At the revPBE level, Rh shows a volume of 14.2 Å³/atom. Experimentally, it has a volume of 13.75 Å³/atom (diffraction).

According to vdW-DF-cx, SnGeO₂ in No. 129 (+1.5% biaxial strain in the (001) plane) has a lowest q = 0 optical phonon frequency ν_opt (minus sign if imaginary) of 44.99 cm^-1.

At the PET-OMat-S (machine-learned potential) level, CoAl₃ in No. 123 (+1.6% biaxial strain in the (001) plane) shows a volume of 14.5 Å³/atom.

At the PET-OMat-S (machine-learned potential) level, In₃AlAs₃Sb in No. 160 (remark: without LO-TO splitting) shows an ω_max(Γ) of 300 cm^-1.

At the PBE level, ScNbGe₂ in No. 31 (+0.75% biaxial strain in the (100) plane) shows a volume of 17.9 Å³/atom.

According to PBE, In3Ga2P5 in I-4m2 has a calculated minimum direct band gap of 0.707 eV.

According to PBEsol, TaCrN₂ in No. 156 (spins alternating (0001) planes) has a calculated density of 9.508 g/cm3 and an avg. NN distance rNN of 1.909 Å.

According to LDA, Ag₃In₂Sn in No. 123 (+2.25% uniaxial strain along [100], other dimensions held) (remark: doubtful) has a DOS near EF (about ±0.2 eV) of 0.370 states/eV per atom and a strain energy Es of 3.128 meV per atom.

According to PET-OMat-S (machine-learned potential), Sc3In2N5 in R-3m (at 8 GPa) has a volume of 11.6 Å³/atom.

According to PBEsol, TiTaSi₄ in No. 22 (-2% biaxial strain in the (010) plane) has a volume of 13.6 Å³/atom.

At the MACE-MPA-0 (machine-learned potential) level, BaSrHf₂O₆ in No. 38 shows a bulk modulus K of 121 GPa.

At the PBE+U level, KSbCrO₄ in No. 148 shows a max. atomic spin moment ms of 2.940 Bohr magnetons.

At the PET-MAD-S 1.6+D3(BJ) (machine-learned potential) level, K5LiS3 in P-62m shows a lowest q = 0 optical phonon frequency ν_opt (minus sign if imaginary) of -81.46 cm^-1.

At the PBEsol level, TaNbO5 in Pmm2 (+3.6% shear strain between [100] and [010]) shows a calculated energy gap of 1.94 eV.

At the PBE level, an isolated sheet of ZrSnS₂Se₂ (+1.5% biaxial strain in its plane) (remark: doubtful) shows a work function of 6.04 eV.

At the PBEsol level, zincblende BeO shows a bulk modulus K of 217 GPa. In the lab, BeO (wurtzite, P63mc) shows a bulk modulus of 224.4 GPa (298 K, adiabatic, Hill average from single-crystal constants, ultrasonic pulse).